Crystal & Symmetry & System & Method & Remark & Result & experiment \\
\hline
CsRbAlF6 & P3m1 & - & HSE & - & calculated band-gap energy 0.82 eV & - \\
PdAuZn5 & P4/mmm & - & r²SCAN & - & size of the Au NMR quadrupolar coupling CQ 255 MHz; highest Au NQR frequency 128 MHz & - \\
SrPtAl11 & C2/m & - & r²SCAN & - & electric field gradient (EFG) Vzz at platinum nuclei 2.47 ×10²¹ V/m²; EFG asymmetry parameter η at the Pt site 0.94 & - \\
FeCoB & Pnma & - & r2SCAN + spin-orbit coupling & - & Fe orbital moment for magnetization along the b axis 0.051 μ_B; B orbital moment for magnetization along the b axis -0.001 μ_B; mL(Fe) with spins along the c direction 0.048 μ_B; mL(B) with spins along the c direction -0.002 μ_B & - \\
tetragonal YLF & - & - & BEEF-vdW & - & bulk elastic modulus 76 GPa & bulk modulus 81 GPa (Voigt average of ultrasonic elastic constants) \\
IrCu5Ga2 & Pbam & 193Ir Mössbauer spectrum & r²SCAN & - & quadrupole splitting (QS) at the Ir site -2.30 mm/s; electric field gradient (EFG) Vzz at iridium nuclei -13.0 ×10²¹ V/m²; EFG asymmetry parameter η at the Ir site 0.97 & - \\
junction between In0.25Al0.5625Ga0.1875N and Ga0.5625Al0.4375N grown on GaN(0001) & - & - & HSE06 + spin-orbit coupling & this method failed a lab check: barrier for holes & valence-band offset (In0.25Al0.5625Ga0.1875N minus Ga0.5625Al0.4375N) 0.138 eV & - \\
NiAuZn6 & C2/m & - & r²SCAN & - & electric field gradient (EFG) Vzz at gold nuclei 7.78 ×10²¹ V/m²; EFG asymmetry parameter η at the Au site 0.86 & - \\
monoclinic InPd2Ba2 & C2/c & - & r²SCAN & - & spectral extent of optical hyperbolicity 0.00 eV & - \\
VPd9Au2 & P4/mmm & - & r2SCAN + spin-orbit coupling & - & mL(V) with spins along the c direction 0.000 μ_B; μ_orb of V (spins ∥ a) 0.009 μ_B & - \\
tetragonal ZnCoTi4 & P4/mmm & - & r2SCAN + spin-orbit coupling & - & magnetocrystalline anisotropy K -0.048 MJ/m³; magneto-crystalline anisotropy energy E_MCA -0.027 meV per magnetic atom & - \\
amorphous Si3N4 & - & Ru on Si's site & HSE & this method missed its lab check in oxides; a learned potential made the glass; only 3 of 6 sites gave a value & SD of vertical charge transition level from E_VBM across defect sites (q: +2 → +1) 0.30 eV & - \\
triclinic Nb3Bi7O18 & P1 & substitutional Ti impurity at the Nb site, site 1a at 0.43 0.96 0.41, in the growth that favours it most & r2SCAN with HSE06 band edges & - & formation energy at the VBM for charge state -1 1.76 eV & - \\
Ti3CrIr2 & Cmmm & - & r²SCAN & - & electric field gradient (EFG) Vzz at iridium nuclei 14.2 ×10²¹ V/m²; EFG asymmetry parameter η at the Ir site 0.08 & - \\
γ-iron oxyhydroxide & Cmc21 & - & r2SCAN + spin-orbit coupling & - & magnetocrystalline anisotropy K 0.58 MJ/m³; magneto-crystalline anisotropy energy E_MCA 0.13 meV per magnetic atom & FeO(OH) (α (goethite), Pnma): magnetic anisotropy constant 0.06 MJ/m³ \\
Y3RhAu & P21/c & - & r²SCAN & - & electric field gradient (EFG) Vzz at gold nuclei 20.4 ×10²¹ V/m²; EFG asymmetry parameter η at the Au site 0.56; size of the Au NMR quadrupolar coupling CQ 270 MHz; highest Au NQR frequency 142 MHz & - \\